Computed values

Q: What does EAM (force field) give for B2 TiPt (Pm-3m)?
A: The volume per atom is 17 A^3/atom.
When it is measured, the volume is 16.26 Å³/atom (diffraction).

Q: What does r2SCAN give for Au2CuSn3 (P63/mmc)?
A: The volume per atom is 21 A^3/atom.

Task: estimate the PBEsol result for InGaAl2O6 (Cm) (-3% biaxial strain in the (010) plane).
Answer: volume per atom 10 A^3/atom

Task: estimate the r2SCAN result for YAl3N4 (P3m1).
Answer: volume per atom 12 A^3/atom

Q: What does LDA give for GaAl2P2Sb (P3m1)?
A: The volume per atom is 23 A^3/atom.

Task: estimate the PBE result for Sn2GeSeTe2 (P-3m1).
Answer: volume per atom 29 A^3/atom

Q: What does PET-OMat-S (machine-learned potential) give for Ni5Te8 (P-3m1) (+1.6% equibiaxial strain in (11-20))?
A: The volume per atom is 22 A^3/atom.

Q: What does PBEsol give for Ti2SrBaO6 (Amm2)?
A: The volume per atom is 12 A^3/atom.

Q: What does r²SCAN+rVV10 give for Zr2AsN2 (I4/mmm) (at 2 GPa)?
A: The volume per atom is 16 A^3/atom.

Q: What does rigid-ion Morse (force field) give for tetragonal BaTiO3 (P4mm) (-1% uniaxial strain along [100]) (remark: doubtful)?
A: The volume per atom is 13 A^3/atom.
In the lab, unstrained BaTiO3 (P4mm) shows a volume of 12.81 Å³/atom (298 K, diffraction).

Q: What does LDA give for NbZrHf2O8 (Pmm2) (+1.2% equibiaxial strain in (010))?
A: The volume per atom is 11 A^3/atom.

Q: What does MACE-MPA-0 (machine-learned potential) give for ordered Ta0.25Nb0.75 (Pm-3n)?
A: The volume per atom is 19 A^3/atom.

Q: What does PBE give for Ga3In2P2As3 (Imm2)?
A: The volume per atom is 25 A^3/atom.

Task: estimate the LDA result for δ-Ni3Ta.
Answer: volume per atom 12 A^3/atom
Experimentally, it has a volume of 12.34 Å³/atom (diffraction).

Task: estimate the PBE result for TaVC2 (R-3m) (+3% equibiaxial strain in (10-10)).
Answer: volume per atom 11 A^3/atom

Q: What does PBEsol give for AlBaGe (P-6m2) (+2.25% equibiaxial strain in (0001))?
A: The volume per atom is 29 A^3/atom.